Calculated properties

According to HSE06, Mg3Cd2ZnS6 [P3m1] has a calculated band gap of 2.82 eV. According to OFR2, TaCu [Pm-3m] has a calculated band gap of 0.00 eV. At the HSE06 level, La2PdNiSn2 [P-6m2] shows a calculated band gap of 0.00 eV. At the LDA (VWN) level, CoPt5Cu4 [P4/mmm] shows a calculated band gap of 0.00 eV. According to HSE06, D019 Ti3Al (under biaxial strain of +2.4% in the (10-10) plane) has a calculated band gap of 0.00 eV. As measured, unstrained Ti3Al (P63/mmc) has a band gap of 0 eV (metallic, no gap). According to r²SCAN+D3(BJ), CuCdGe2As4 [I-4] has a calculated band gap of 0.00 eV. According to r²SCAN+D3(BJ), NiSe2 [P-3m1] has a calculated band gap of 0.00 eV. At the r2SCAN level, NbTe [P63/mmc] (under biaxial strain of +1% in the (11-20) plane) shows a calculated band gap of 0.00 eV. At the LAK level, V2MoO8 [Cmm2] shows a calculated band gap of 1.24 eV. At the HSE06+D3(BJ) level, C14H10Br4FeS9 [P-1] shows a calculated band gap of 0.63 eV. At the r2SCAN level, Pb2SiGe2 [Cm] (+1% uniaxial strain parallel to [100]) shows a calculated band gap of 0.00 eV. At the PBEsol level, CoGaB2O6 [R-3] ((0001)-layered antiferromagnetic order) shows a calculated band gap of 1.26 eV. According to B1WC, Pb4Sn3S6Se [Cm] (+2% uniaxial strain parallel to [010]) has a calculated band gap of 0.65 eV. At the r2SCAN level, Zn4S2SeTe [Fmm2] shows a calculated band gap of 1.82 eV. At the HSE06 level, SrCa2Tl4O9 [R32] shows a calculated band gap of 1.17 eV. According to r2SCAN, Ga [Pm-3n] has a calculated band gap of 0.00 eV. In experiments on Ga (phase not stated), the band gap is 0 eV (a metal, no gap). According to rVV10, Sn3Ge3Cl16 [P1] (+4.5% strain along [100], no Poisson relaxation) has a calculated band gap of 1.32 eV. At the HSE06 level, Cu2ZnSnS4 [Pmn21] (at 12 GPa) shows a calculated band gap of 1.73 eV. According to HSE06, CuAlF6 [P-3] (remark: doubtful) has a calculated band gap of 3.52 eV. At the HSE12s level, WPt4Ir3 [I4/mmm] shows a calculated band gap of 0.00 eV. At the DD-r²SCANH level, wurtzite GaP (under +1.12% shear between [1-100] and [11-20]) shows a calculated band gap of 2.15 eV. As measured, GaP (P63mc) has a band gap of 2.19 eV (nanostructure, film, 10 K, photoluminescence excitation). According to HSE06+D3, AgNCO [Cmcm] (remark: doubtful: it relaxed to a cell whose proportions differ from the given one's by over 8%) has a calculated band gap of 3.59 eV. In experiments on AgNCO (Cmcm), the optical gap is 4.0 eV (optical). According to rev-vdW-DF2, SiNH6F [R3m] has a calculated band gap of 4.87 eV. At the PBE0 level, FeGaAl [I4mm] shows a calculated band gap of 1.78 eV. According to r2SCAN, MgNiGaO4 [Imma] ((100)-plane biaxial strain: +1%, cell clamped out of plane) has a calculated band gap of 0.00 eV. At the HSE06 level, YSc2Al2N5 [R3m] (-3% biaxial strain in the (0001) plane) shows a calculated band gap of 1.04 eV. At the r2SCAN level, CeRhIn [P-62m] shows a calculated band gap of 0.00 eV. According to HSE06, Mn3Pb3Se5Te [P3m1] has a calculated band gap of 0.89 eV. At the GFN1-xTB (tight binding) level, W2S3 [P21/m] (under biaxial strain of +1% in the (001) plane) shows a calculated band gap of 0.00 eV. At the HSE06 level, Pb3S4 [Pbam] shows a calculated band gap of 0.47 eV. At the PBEsol level, Fe4CoNi15 [P4/mmm] (-1% uniaxial strain parallel to [110]) shows a calculated band gap of 0.00 eV. At the PBEsol level, Ti4CoCu [P4/mmm] ((110)-plane biaxial strain: +1%, cell clamped out of plane) shows a calculated band gap of 0.00 eV.